| Crystal | Space group | System | experimental value | Method | Remark | Result |
|---|---|---|---|---|---|---|
| ordered Sn0.5Si0.5CO4 | Imm2 | - | - | r2SCAN+D3(BJ) | doubtful: it includes the strain energy of another functional's geometry | formation energy per atom -1.74 eV per atom |
| N3Ti2V | I4/mmm | Fe_{V}, site fraction 1/5 | - | vdW-DF-C09 | doubtful: it includes the strain energy of another functional's geometry | substitutional energy 2.43 eV |
| AgIn3Ni(11-20) surface | P3m1 | t_film = 7.0 Å | - | PBEsol | doubtful: it includes the strain energy of another functional's geometry | surface energy per unit area 0.83 J/m² |
| GeN4Sn2 | R3m | - | - | r2SCAN+rVV10 | - | theoretical energy band gap 0.38 eV |
| Hf2S4Se4SnTi | Cm | - | - | LDA | - | volume 22.0 Å³/atom |
| CN2Nb4(100) surface | I-4m2 | t_film = 4.4 Å | - | PET-OMat-S (machine-learned potential) | - | surface energy per unit area 1.59 J/m² |
| Ba3MoO8Ti | R3m | v_{Ba}⁰ (6-fold site), supercell of 26 atoms | - | PBEsol | - | theoretical maximum bandgap in the neighbourhood of the Fermi energy 2.855 eV; theoretical electronic gap between occupied and empty levels 0.000 eV |
| α-cristobalite SiO2 | P43212 | (001) surface, 5.3 Å film | SiO2 (amorphous): electron affinity 0.9 eV (300 K, approximate) | LDA | - | CBM depth below vacuum 4.92 eV |
| Fe2TeO6 | P42/mnm | neutral O vacancy (site 1 of 2), 36-atom cell, from the pure elements | - | r2SCAN | not the ground state; doubtful: it includes the strain energy of another functional's geometry | E_form 0.57 eV |
| cadmium selenide | P6_3/mmc | - | CdSe (P63mc): volume 28.05 Å³/atom (diffraction) | PBEsol | - | volume 23.2 Å³/atom |
| CNZr2(110) surface | P4/mmm | t_film = 6.9 Å | - | PET-MAD-S 1.6 (machine-learned potential) | - | surface energy per unit area 1.70 J/m² |
| manganese pyrovanadate | C2/m | - | - | LDA | - | Debye temperature from elastic wave velocities 495.7 K |